Calculated properties

Compound, Symmetry, System, Functional, Remark, Result, experiment
CHI₃, P6₃, pressurized to 8 GPa, TASK, -, mean electron mass 0.44 m_e, -
Sn5Si3Ge2, Cm, -, HSE03, -, calculated band gap 0.00 eV, -
C₁₄H₁₂O₈S₄, P1̄, pressurized to 4.5 GPa, r²SCAN+D3(BJ), -, longest distance from S to its first shell of neighbours 1.749 Å; change in volume -19.03 %, -
AgCu₃Ga₃, I4mm, -, HSE, -, calculated band gap 0.00 eV, -
W4CuAgGa2, Pm, -1.5% biaxial strain in the (001) plane, SevenNet-0 (machine-learned potential), doubtful: it relaxed to a cell whose proportions differ from the given one's by over 8%, volume 15.5 Å³/atom, -
Fe3Ni7, C2/m, +3% biaxial strain in the (001) plane, MEAM (force field), -, "energy relative to the unstrained cell 19.11 meV/atom; mean in-plane stress, positive in tension 8.715 GPa", -
CaZn₂O₃, P3m1, pressurized to 3 GPa, GGA-PBEsol, -, change in volume -2.490 %, -
cubic HfO₂, -, -, GGA-PBEsol, -, Poisson's ratio (Hill average) 0.307; longitudinal speed of sound in a polycrystal 6.261 km/s; transverse speed of sound in a polycrystal 3.304 km/s; elastic Debye temperature 501.6 K, "HfO2 (P21/c): Debye temperature 484 K (polycrystal, from elastic constants, from sonic-resonance elastic moduli); HfO2 (phase not stated): Poisson's ratio 0.25 (bulk value)"